First-principles data

[PET-OMat-S (machine-learned potential)] HfTa2C3 in C2/m, -1.5% strain applied along the [010] axis: atomic volume = 12 Å³ per atom
[DFT-r2SCAN] 10H-silicon carbide in P3m1, +3.6% strain applied along the [1-100] axis: atomic volume = 11 Å³ per atom [experiment: unstrained SiC (P3m1): volume = 10.34 Å³/atom (diffraction)]
[MACE-MPA-0 (machine-learned potential)] LuNbO4 (lutetium niobate) in P-4m2: atomic volume = 11 Å³ per atom
[MACE-MPA-0 (machine-learned potential)] ZrSiC2 in P3m1, +2% biaxial strain in the (0001) plane: atomic volume = 14 Å³ per atom
[DFT-PBE] CoPdB in Fdd2: atomic volume = 11 Å³ per atom
[DFT-PBEsol] ordered AlAs0.5Sb0.5 in R3m: atomic volume = 26 Å³ per atom
[DFT-PBEsol] ZrGeO4 (zirconium germanate) in P4/nbm: atomic volume = 10 Å³ per atom [experiment: ZrGeO4 (I41/a): volume = 10.41 Å³/atom (diffraction)]
[MACE-MPA-0 (machine-learned potential)] ordered W0.5Mo0.5N in P-6m2: atomic volume = 10 Å³ per atom
[DFT-PBEsol] TiTa2Nb2N5 in C2/m, +1% biaxial strain in the (010) plane: atomic volume = 10 Å³ per atom
[PBE+D3(BJ)] ZrPt3Se5Te3 in P3m1, +2% biaxial strain parallel to (0001): atomic volume = 23 Å³ per atom
[PBE+D3(BJ)] WSTe in R3m, +0.5% biaxial strain parallel to (0001): atomic volume = 21 Å³ per atom
[DFT-PBEsol] ordered Hf0.5Ti0.5O2 in Pc: atomic volume = 11 Å³ per atom
[rigid-ion Morse (force field)] ordered Ge0.5Si0.5O2 in Cmmm, at p = 4 GPa: atomic volume = 9 Å³ per atom
[DFT-PBEsol] Pb2ZrRuO6 in Fm-3m: atomic volume = 13 Å³ per atom
[MACE-MPA-0 (machine-learned potential)] HfMoN2 in P-6m2, -0.8% biaxial strain in the (10-10) plane: atomic volume = 11 Å³ per atom
[PET-OMAD-S+D3(BJ) (machine-learned potential)] YSc5GaN7 in Cm: atomic volume = 11 Å³ per atom
[PET-OMAD-S (machine-learned potential)] TaV2MoCN3 in P3m1: atomic volume = 9 Å³ per atom
[DFT-PBE] ordered Sn1.5Ge1.5N4 in R3, +0.8% biaxial strain parallel to (0001): atomic volume = 14 Å³ per atom
[rev-vdW-DF2] TaWSe4 in P-6m2, +1.5% biaxial strain parallel to (0001): atomic volume = 22 Å³ per atom
[PET-OMat-S (machine-learned potential)] Mo3Ru6Ni in P3m1, +1.5% strain applied along the [1-100] axis: atomic volume = 14 Å³ per atom
[DFT-PBE] wurtzite gallium phosphide in P63mc: atomic volume = 21 Å³ per atom [experiment: GaP (F-43m): volume = 20.24 Å³/atom (diffraction)]
[DFT-PBE] D022 niobium trialuminide: atomic volume = 16 Å³ per atom
[SevenNet-0 (machine-learned potential)] RuPt4 in I4/mmm, -1.5% biaxial strain parallel to (001): atomic volume = 15 Å³ per atom
[Stillinger-Weber (force field)] wurtzite CdTe in P63mc: atomic volume = 34 Å³ per atom [experiment: CdTe (F-43m): volume = 34.01 Å³/atom (diffraction)]
[DFT-PBEsol] YBiV2O8 in I-4m2, +3% biaxial strain parallel to (110): atomic volume = 14 Å³ per atom
[SevenNet-0 (machine-learned potential)] ordered Hf0.25Zr0.5Ti0.25O2 in C222, +1.2% biaxial strain parallel to (001): atomic volume = 14 Å³ per atom
[DFT-PBE] PbCdSe2 in Pmn21: atomic volume = 29 Å³ per atom
[DFT-PBEsol] 4H-zinc sulfide, P63mc (form 1) before relaxation: atomic volume = 19 Å³ per atom [experiment: volume = 19.81 Å³/atom (4-layer polytype, diffraction)]
[DFT-r2SCAN] trigonal tellurium in P3221: atomic volume = 36 Å³ per atom [experiment: volume = 33.77 Å³/atom (diffraction)]
[MACE-MPA-0+D3(BJ) (machine-learned potential)] ordered W0.5Mo0.5SSe in P-6m2, +2.4% biaxial strain parallel to (0001): atomic volume = 20 Å³ per atom
[optB88-vdW] W2IrPt in Pmm2, -0.75% biaxial strain parallel to (100): atomic volume = 15 Å³ per atom
[PET-OMAD-S (machine-learned potential)] HfMo3N4 in P-3m1, -1.5% biaxial strain parallel to (0001): atomic volume = 10 Å³ per atom